rhombohedral CoFe [R-3m] was studied in GGA-PBE, where its unit cell dimension a equals 2.534 angstrom and its unit-cell parameter c equals 12.23 angstrom.
A Br_Te center (site 1 of 4) in trigonal NbSe2Te2W [P3m1] (sublattice concentration 1/12) was studied in PBE+D3(BJ), where its unit cell dimension a equals 3.427 angstrom, its unit-cell parameter c equals 26.18 angstrom, its average distance from the dopant site to its 3 nearest neighbors equals 2.620 angstrom and its atomic volume change ΔΩ/Ω_0 equals -0.911 %.
rhombohedral AsBi [R3m] was studied in GGA-PBEsol, where its unit cell dimension a equals 4.183 angstrom, its unit-cell parameter c equals 10.77 angstrom, its ρ equals 8.667 g/cc, its mean nearest-neighbor separation equals 2.825 angstrom and its separation of the closest pair of atoms equals 2.825 angstrom.
tetragonal O3W [P4/ncc] was studied in GGA-PBEsol, where its unit cell dimension a equals 5.237 angstrom, its unit-cell parameter c equals 7.851 angstrom, its ρ equals 7.151 g/cc, its mean nearest-neighbor separation equals 1.824 angstrom and its separation of the closest pair of atoms equals 1.753 angstrom. As measured, it has a = 5.288, c = 7.863 Å (diffraction). As measured, O3W (P21/c) has a density of 7.16 g/cm³.
Within PBE+D3(BJ), a Bi_Se center in rhombohedral SeTaTe [R3m] (dopant: Bi, 14.3%) is found to have a unit cell dimension a of 3.582 angstrom, a unit-cell parameter c of 19.54 angstrom, an average distance from the dopant site to its 3 nearest neighbors of 2.920 angstrom and an atomic volume change ΔΩ/Ω_0 of 3.227 %.
Within r²SCAN, rock-salt SY is found to have a unit cell dimension a of 5.523 angstrom, a ρ of 4.768 g/cc, a mean nearest-neighbor separation of 2.762 angstrom and a separation of the closest pair of atoms of 2.762 angstrom. Measurements on it find a = 5.489 Å (powder X-ray diffraction) and a density of 4.83 g/cm³.
Within GGA-PBE, CrB-type NiZr is found to have a unit cell dimension a of 3.298 angstrom, a lattice parameter b of 10.00 angstrom, a unit-cell parameter c of 4.075 angstrom, a ρ of 7.411 g/cc, a mean nearest-neighbor separation of 2.655 angstrom and a separation of the closest pair of atoms of 2.629 angstrom. As measured, it has a = 3.262, b = 9.972, c = 4.103 Å (orthorhombic Cmcm, 300 K, powder XRD, on the paper's own axes).
Within GGA-PBEsol, orthorhombic PdPtSi2 [Pmc21] is found to have a unit cell dimension a of 3.547 angstrom, a lattice parameter b of 5.986 angstrom and a unit-cell parameter c of 5.541 angstrom.
Within GGA-PBEsol, fcc In is found to have a unit cell dimension a of 4.683 angstrom, a ρ of 7.424 g/cc, a mean nearest-neighbor separation of 3.312 angstrom and a mean bond length at the In site for 12-fold coordination of 3.312 angstrom. In the lab, In (distorted fcc, I4/mmm) shows a density of 7.3 g/cm³.
Within PBE+D3(BJ), monoclinic MoS4Se4W3 [Cm] is found to have a unit cell dimension a of 25.60 angstrom, a lattice parameter b of 3.216 angstrom, a unit-cell parameter c of 5.564 angstrom and a conventional-cell β of 102.5 deg.
Within GGA-PBE, a Mn_Ta center in tetragonal C2TaZr [P4/mmm] (sublattice concentration 1/8) is found to have a unit cell dimension a of 3.240 angstrom, a unit-cell parameter c of 4.567 angstrom, an average distance from the dopant site to its 6 nearest neighbors of 2.312 angstrom and an atomic volume change ΔΩ/Ω_0 of -0.380 %.
Within LDA, rhombohedral AlInNSb [R3m] is found to have a unit cell dimension a of 3.832 angstrom, a unit-cell parameter c of 19.46 angstrom, a ρ of 5.589 g/cc, a mean nearest-neighbor separation of 2.135 angstrom and a separation of the closest pair of atoms of 1.850 angstrom.
A Ni_Ag center (site 1 of 2) in tetragonal Ag3Li [I4/mmm] (dopant: Ni, 16.7%) was studied in GGA-PBEsol, where its unit cell dimension a equals 3.886 angstrom, its unit-cell parameter c equals 7.960 angstrom, its average distance from the dopant site to its 12 nearest neighbors equals 2.756 angstrom and its atomic volume change ΔΩ/Ω_0 equals -5.969 %.
monoclinic Pb2STe [C2/m] was studied in GGA-PBEsol, where its unit cell dimension a equals 7.558 angstrom, its lattice parameter b equals 4.364 angstrom, its unit-cell parameter c equals 7.548 angstrom, its ρ equals 8.125 g/cc, its mean nearest-neighbor separation equals 3.034 angstrom and its mean bond length at the Te site for 6-fold coordination equals 3.196 angstrom.
Within GGA-PBE, a Mn_Ti center in tetragonal N3Ti2Zr [I4/mmm] (sublattice concentration 1/10) is found to have a unit cell dimension a of 3.111 angstrom, a unit-cell parameter c of 13.16 angstrom, an average distance from the dopant site to its 6 nearest neighbors of 2.248 angstrom and an atomic volume change ΔΩ/Ω_0 of 0.347 %.
Within GGA-PBEsol, a Sn_Sb center in a sheet of BiGeSbTe4 (sublattice concentration 1/4) is found to have a unit cell dimension a of 4.217 angstrom, a thickness excluding van der Waals radii of 10.99 angstrom, an average distance from the dopant site to its 6 nearest neighbors of 3.075 angstrom and a ΔA_atom/A_atom of -0.006 %.
A Fe_Co center in tetragonal Co2Si2Zr [I4/mmm] (dopant: Fe, 25%) was studied in GGA-PBEsol, where its unit cell dimension a equals 3.735 angstrom, its unit-cell parameter c equals 9.479 angstrom, its average distance from the dopant site to its 4 nearest neighbors equals 2.212 angstrom and its atomic volume change ΔΩ/Ω_0 equals 0.543 %.
Within GGA-PBEsol, Au3In [Pmmn] is found to have a unit cell dimension a of 4.711 angstrom, a lattice parameter b of 5.927 angstrom, a unit-cell parameter c of 5.127 angstrom, a ρ of 16.37 g/cc, a mean nearest-neighbor separation of 2.899 angstrom and a separation of the closest pair of atoms of 2.895 angstrom. As measured, Au3In (Pmmn) has a = 4.746, b = 5.864, c = 5.168 Å (X-ray diffraction, on the paper's own axes).
Within LDA, orthorhombic CoNi3Si8 [Pmmm] is found to have a unit cell dimension a of 3.767 angstrom, a lattice parameter b of 5.327 angstrom and a unit-cell parameter c of 7.531 angstrom.
Within GGA-PBE, an O_N center in hexagonal N2VW [P-6m2] (dopant: O, 12.5%) is found to have a unit cell dimension a of 2.832 angstrom, a unit-cell parameter c of 5.555 angstrom, an average distance from the dopant site to its 6 nearest neighbors of 2.189 angstrom and an atomic volume change ΔΩ/Ω_0 of 0.805 %.
A Sn_Hf center in tetragonal Ba2HfO6Zr [P4/mmm] (sublattice concentration 1/4) was studied in r²SCAN, where its unit cell dimension a equals 4.182 angstrom, its unit-cell parameter c equals 8.360 angstrom, its average distance from the dopant site to its 6 nearest neighbors equals 2.085 angstrom and its atomic volume change ΔΩ/Ω_0 equals -0.260 %.
wurtzite CdS was studied in r²SCAN, where its unit cell dimension a equals 4.164 angstrom, its unit-cell parameter c equals 6.766 angstrom, its ρ equals 4.723 g/cc, its mean nearest-neighbor separation equals 2.544 angstrom and its separation of the closest pair of atoms equals 2.544 angstrom. In experiments on it, a = 4.14, c = 6.71 Å (wurtzite, 300 K) and the density is 4.9 g/cm³ (greenockite, 298 K).
Within GGA-PBE, Mo substituting for Fe in Fe2Ni [I4/mmm] (under -2% of biaxial strain in the (001) plane, 1 in 18) (remark: doubtful) is found to have a unit cell dimension a of 2.439 angstrom, a unit-cell parameter c of 11.37 angstrom, an average distance from the dopant site to its 12 nearest neighbors of 2.551 angstrom and an atomic volume change ΔΩ/Ω_0 of 0.630 %.
An Al_Sn center in Heusler Co2SnTi [Fm-3m] (sublattice concentration 1/8) was studied in r²SCAN, where its unit cell dimension a equals 6.030 angstrom, its average distance from the dopant site to its 8 nearest neighbors equals 2.541 angstrom and its atomic volume change ΔΩ/Ω_0 equals -1.449 %.